Calculations on TiMo2C2 (space group R-3m) with PBEsol yield a ΔH_f of -0.5 eV/atom. With G₀W₀@r2SCAN, before the exciton, we obtain for YAP (YAlO3) a computed QP gap E_g (G₀W₀, no e–h interaction) of 8.37 eV. Calculations on CaCo5 (space group P6/mmm) with r2SCAN yield a volume per atom of 14 Å3/atom. With r2SCAN+U, we obtain for NaV4O10 (space group Pna21) a volume per atom of 11 Å3/atom. With r2SCAN+U, we obtain for Li2NiFe2O5 (space group C2/c) a volume per atom of 9 Å3/atom. Calculations on Cs2TlAsI6 (space group Fm-3m) with r2SCAN+rVV10 yield a net spin moment of 0.0 μ_B/atom. Calculations on Rb2VCl4 (space group I4/mmm) with r2SCAN+rVV10 yield a ΔH_f of -2.1 eV/atom. With r2SCAN+rVV10, we obtain for Ba3CuGe5 (space group P31m) a ρ_calc of 5.83 g/cm3, an E_coh per atom of 4.06 eV/atom and a N(E_F) of 0.34 per eV per atom. Calculations on RbGe3AsS5 (space group Cc) with r2SCAN+rVV10 yield a ρ_calc of 3.60 g/cm3 and an E_coh per atom of 3.70 eV/atom. As measured, EuTe (Fm-3m) has a volume of 35.68 Å³/atom (diffraction). Calculations on EuTe (space group Pm-3m) with r2SCAN yield a volume per atom of 32 Å3/atom. When Cu2ZnGeSe4 (I-4) is measured, the band gap is 1.38 eV (powder, diffuse reflectance). With HSE06, we obtain for Cu2ZnGeSe4 (space group I-4) a computed energy band gap of 1.1 eV. Calculations on Ba2Fe2O5 (space group Pbam) with r2SCAN+U yield a ΔH_f of -2.3 eV/atom. Calculations on N2S4O4 (space group P1) with r2SCAN+D4 yield a computed energy band gap of 1.5 eV. Calculations on Rb3KNa2P2 (space group P-3m1) with r2SCAN+rVV10 yield a net spin moment of 0.0 μ_B/atom. Calculations on ScRhB2 (space group Pnma) with r2SCAN yield a ρ_calc of 6.24 g/cm3, an energy relative to competing phases of 1 meV/atom, an E_coh per atom of 6.30 eV/atom and a N(E_F) of 0.10 per eV per atom. Calculations on NbCo7 (space group Fm-3m) with r2SCAN yield a net spin moment of 1.2 μ_B/atom. Calculations on ReO2 (space group Pbcn) with PBEsol yield an occupied O p-band center of -5.95 eV. When CaIr2B2 (Fddd) is measured, the volume is 14.59 Å³/atom (diffraction). Calculations on CaIr2B2 (space group Fddd) with r2SCAN yield a volume per atom of 15 Å3/atom. Calculations on Sn3S13 (space group P21/m) with r2SCAN+rVV10 yield a volume per atom of 25 Å3/atom. Calculations on RbLi2SbS4 (space group I-42m) with PBEsol yield a net spin moment of 0.0 μ_B/atom. With r2SCAN+rVV10, we obtain for Co2HfTaTe2 (space group R3m) a ΔH_f of -0.3 eV/atom. With HSE06, we obtain for Li2LuYO4 (space group P21) a ΔH_f of -3.0 eV/atom. Calculations on SrLaCoFeO6 (space group R3) with r2SCAN (remark: the magnetic order is undecided) yield a net spin moment of 0.6 μ_B/atom. Experimentally, MnO (rock-salt, Fm-3m) has a Néel temperature of 116 K (neutron diffraction). With PBE force theorem, Monte Carlo, we obtain for MnO (space group Cmc21) (transition: Néel) a T_N (magnetic force theorem) of 533 K. Calculations on GdRu2P2 (space group I4/mmm) with r2SCAN yield a ρ_calc of 8.87 g/cm3, an energy relative to competing phases of -44 meV/atom, an E_coh per atom of 5.79 eV/atom and a N(E_F) of 0.30 per eV per atom. With PBE, we obtain for Sc3Ti2Ge3 (space group P63/mcm) a ΔH_f of -0.8 eV/atom. With G₀W₀@r2SCAN, we obtain for MgP2H4 (space group I-4m2) a computed E_g,dir − E_g (G0W0, no excitonic effects) of 0.16 eV. With r2SCAN, we obtain for NbFeSb (space group P63mc) a largest atom-resolved magnetic moment of 1.74 μ_B, a μ_0M of 0.00 T and an E(lowest non-FM order) − E(FM) of -74 meV per magnetic atom. Calculations on CsCaP (space group P4/nmm) with r2SCAN+rVV10 yield a computed energy band gap of 1.8 eV. With r2SCAN, we obtain for NaTaH4 (space group P4/mmm) a net spin moment of 0.0 μ_B/atom. With r2SCAN, we obtain for Sr3(CN2)NCl (space group P3m1) an ε_elec from r2SCAN of 3.91. Calculations on Hg3Rh2S6 (space group C2/m) with r2SCAN+rVV10 yield a net spin moment of 0.0 μ_B/atom.